According to PET-OMat-S (machine-learned potential), Zn2Ge2P2SbAs (P1) has a G_Hill of 37.94 GPa, an aggregate Young's modulus Y (VRH) of 93.90 GPa, a maximum zone-centre vibrational frequency of the computational cell of 346.1 cm⁻¹, a ΔH_mix relative to ZnGePAs (Cc) and ZnGePSb (Cc) of 10.04 meV per atom, a Poisson's ratio (Voigt–Reuss–Hill average) of 0.238 and a v_L (polycrystal) of 4.808 km s⁻¹. According to PBEsol+U+SOC, SrLaPt2Ge6 (Amm2) has a D(E) averaged from about 0.2 eV below to about 0.2 eV above E_F of 0.314 states/eV per atom. At the r²SCAN+rVV10 level, PbHg2Zn2Se5 (I-4m2) shows a hole conductivity effective mass (directional harmonic mean) of 0.814 m₀. According to hybrid DFT (HSE06), ScPdNi4 (F-43m) has a mean atomic volume of 12.6 A^3/atom. According to r²SCAN+SOC, TiNbRu6 (P4/mmm) has a mean atomic volume of 14.3 A^3/atom. According to DFT (r2SCAN), CoNiZn2 (P4/mmm) has a basal-plane resistivity scaling figure of merit (ρ_0λ) of 10.94 10⁻¹⁶ Ω m² and a ρ_0 × λ (∥ c) of 14.63 10⁻¹⁶ Ω m². According to DFT (r2SCAN), Y6AlGaCN (F-43m) has a mean atomic volume of 22.3 A^3/atom. According to SevenNet-0 (machine-learned potential), Hf2GaC (P6_3/mmc) has a mean atomic volume of 16.7 A^3/atom. At the DFT (r2SCAN) level, Zn3HgW2O8 (P1) (+2.4% uniaxial strain along [001]) shows a lattice constant a of 4.782 angstrom, a lattice constant b of 6.712 angstrom, a cell length c of 7.154 angstrom, a density of 7.487 g/cm3, a ⟨d_NN⟩ of 1.900 angstrom and a shortest Hg–X distance (X in the first shell) of 2.354 angstrom. At the DFT (r2SCAN) level, ScInW2N6 (Pm) shows a static dielectric constant κ of 24.0. According to DFT-PBEsol, Ag2Rh5 (I4/mmm) (+3% uniaxial strain along [001], other dimensions held) has a lowest Γ-point phonon frequency excluding acoustic modes (imaginary reported as negative) of 60.78 cm⁻¹. At the PBEsol on HSE06 bands+SOC level, Zn3SSe2 (I-4m2) shows an isotropically averaged electron mobility μ_e at 300 K of 598.4 cm² V⁻¹ s⁻¹, a 300 K electron mobility parallel to the basal plane of 599.7 cm² V⁻¹ s⁻¹, an electron mobility along the c axis at 300 K of 595.8 cm² V⁻¹ s⁻¹, an electron mobility (strain-plane average, 300 K) of 599.7 cm² V⁻¹ s⁻¹, an out-of-plane electron mobility at 300 K under in-plane strain of 595.8 cm² V⁻¹ s⁻¹ and a μ_p at 300 K (isotropic average) of 65.66 cm² V⁻¹ s⁻¹. According to r²SCAN+rVV10, ScIrSn (F-43m) has a mean atomic volume of 21.0 A^3/atom. According to PET-OMAD-S (machine-learned potential), TaCuGa2 (P4/mmm) has an incompressibility of 139 GPa. Experimentally, CdTe (F-43m) has a density of 5.85 g/cm³ (polycrystal, hot-pressed). At the hybrid DFT (HSE06) level, CdTe (cadmium telluride) (P4_2/mnm) shows a density of 5.352 g/cm3, a ⟨d_NN⟩ of 2.818 angstrom, a lattice constant a of 7.994 angstrom, a cell length c of 4.661 angstrom and a mean Te-site bond distance (CN = 4) of 2.848 angstrom. According to DFT-PBEsol, ZnSnBi2 (I-42d) has a mean atomic volume of 34.1 A^3/atom. At the hybrid DFT (HSE06) level, TaAsO5 (P4/nmm) (-1.2% uniaxial strain along [110]) shows a calculated smallest valence-to-conduction band gap at the same k-point of 6.165 eV, an E(ε) − E(0) of 0.939 meV per atom and a uniaxial tensile stress (negative in compression) of -1.960 GPa. According to DFT (r2SCAN), Ta2WCo (Fm-3m) (on the lattice of Ta2WRu) has a lowest Γ-point phonon frequency excluding acoustic modes (imaginary reported as negative) of 144.8 cm⁻¹. At the DFT-PBEsol level, In4Al3P6As (R3m) shows a formation energy of -0.33 eV atom⁻¹. According to DFT-PBEsol, Ag3CuAl4 (P4/mmm) (on the lattice of Ru3CuAl4) has a D(E) averaged from about 0.2 eV below to about 0.2 eV above E_F of 0.302 states/eV per atom. According to DFT (r2SCAN), SrCaO4 (P2/c) has an electron band mass of 1.14 m₀. According to AM05, BaAg2Al (R-3m) has a calculated energy band gap of 0.00 eV. At the DFT (r2SCAN) level, Ga3AlInBi3Sb2 (P1) shows a maximum zone-centre vibrational frequency of the computational cell of 290.2 cm⁻¹ and a ΔH_mix relative to Ga3Al2Bi3Sb2 (C2) and Ga3In2Bi3Sb2 (C2) of 0.969 meV per atom. In the lab, KCl (Fm-3m) shows a volume of 31.08 Å³/atom (298 K, diffraction). According to DFT (r2SCAN), KCl (potassium chloride) (P6_3/mmc) has a mean atomic volume of 38.6 A^3/atom.